Simulation summary

calcite-type indium borate, -1.5% equibiaxial strain in (0001), other strain components zero; PBE; calculated energy gap: 2.8 eV [expt.: unstrained InBO3 (calcite type, R-3c): band gap 5.3 eV (powder)]
cubic BiFeCaPbO6 (F-43m); RPBE; calculated energy gap: 0.0 eV
trigonal Na3BrI2 (P-3m1), +1% isotropic strain within the (0001) plane; GW (G₀W₀@PBE); calculated energy gap: 5.3 eV
β-tin selenide, +2% equibiaxial strain in (010), other strain components zero; LDA; calculated energy gap: 0.2 eV [expt.: unstrained SnSe (orthorhombic GeS type, Pnma): band gap 0.9 eV]
rhombohedral magnesium cobalt titanium oxide (MgCoTi2O6) (R3); HSEsol; calculated energy gap: 3.7 eV
monoclinic Al3Ga3NP5 (Cm), +3% [010] uniaxial strain, lateral dimensions fixed; PBE (remark: doubtful: the gap is so narrow that the bands may be crossed or inverted); calculated energy gap: 0.1 eV
hexagonal Cd2SSe (P-6m2); HSE06; calculated energy gap: 0.7 eV
alpha-quartz SiO2 (P3221); vdW-DF; calculated energy gap: 5.8 eV [expt.: band gap 9.0 eV (quartz, approximate)]
cubic tungsten trioxide (Pm-3m), +0.75% isotropic strain within the (001) plane; HSE06@PBE; calculated energy gap: 2.1 eV [expt.: unstrained WO3 (monoclinic, P21/c): band gap 2.8 eV]
spinel zinc indate; PBE0@PBE; calculated energy gap: 3.8 eV
monoclinic Sn3Pb3S5Se (Cm); PBE0; calculated energy gap: 0.7 eV
rhombohedral SbGa3P4 (R3m); LAK; calculated energy gap: 0.0 eV
monoclinic Sn3Ge5Se7Te (Pm), [100]–[010] shear strain: +5.4%; HSE06@PBE; calculated energy gap: 0.9 eV
cubic sodium rhenium chloride (Na2ReCl6) (Fm-3m); PBE0@PBE; calculated energy gap: 3.2 eV
wurtzite CdS (P63mc), -2.4% uniaxial strain along [11-20]; GW (G₀W₀@PBEsol); calculated energy gap: 1.9 eV [expt.: unstrained CdS (P63mc): band gap 2.42 eV (bulk)]
ScInN2 (R-3m), -4.5% uniaxial strain along [0001], other dimensions held; HSE03; calculated energy gap: 3.0 eV
SnSi5 (P3m1), -1.2% biaxial strain in the (0001) plane; r2SCAN (remark: doubtful: the gap is so narrow that the bands may be crossed or inverted); calculated energy gap: 0.1 eV
Ba2LaTaO6 (R-3); PBE; calculated energy gap: 3.7 eV
hexagonal Ir-Rh-Co compound IrRh2Co9 (P-62m), +2.25% equibiaxial strain in (0001), other strain components zero; LDA; calculated energy gap: 0.0 eV
rhombohedral Cr4S3Se3 (R3), +0.8% uniaxial strain parallel to [0001]; r2SCAN; calculated energy gap: 0.4 eV
tetragonal magnesium tin oxide (MgSnO2) (P4mm), under 6 GPa pressure; PBE0@PBE; calculated energy gap: 1.9 eV
rhombohedral lanthanum yttrium oxide (R-3c); PBE; calculated energy gap: 4.3 eV
tetragonal hafnium oxide, under 12 GPa pressure; LDA; calculated energy gap: 4.4 eV [expt.: HfO2 (phase not stated) at ambient pressure: band gap 5.65 eV (indirect)]
chalcopyrite silver indium sulfide (I-42d); HSE06@PBE; calculated energy gap: 1.4 eV [expt.: band gap 1.87 eV (chalcopyrite, 300 K)]
hexagonal Al2SeS (P-6m2); HSE06; calculated energy gap: 1.9 eV
tetragonal indium gallium aluminum nitride (In2GaAlN4) (P-42m); B3LYP; calculated energy gap: 2.2 eV
ZrTi3O8 (P2/m), -3% biaxial strain in the (010) plane; HSE06; calculated energy gap: 3.6 eV
monoclinic Ni8GeSi7 (Pm); TPSS; calculated energy gap: 0.0 eV
trigonal chromium molybdenum nitride (CrMoN2) (P-3m1), ordered P-3m1 structure with 12% unlike-atom pairs; PBEsol; calculated energy gap: 0.0 eV
orthorhombic barium phosphide (Ba5P4) (Pnma), +0.8% uniaxial strain parallel to [001]; PBEsol; calculated energy gap: 0.9 eV
tetragonal lead titanate (P4mm), +3.6% isotropic strain within the (100) plane; GW (G₀W₀@PBE); calculated energy gap: 3.2 eV
defect chalcopyrite cadmium gallium selenide; HSE06@PBE; calculated energy gap: 2.3 eV [expt.: band gap 2.43 eV]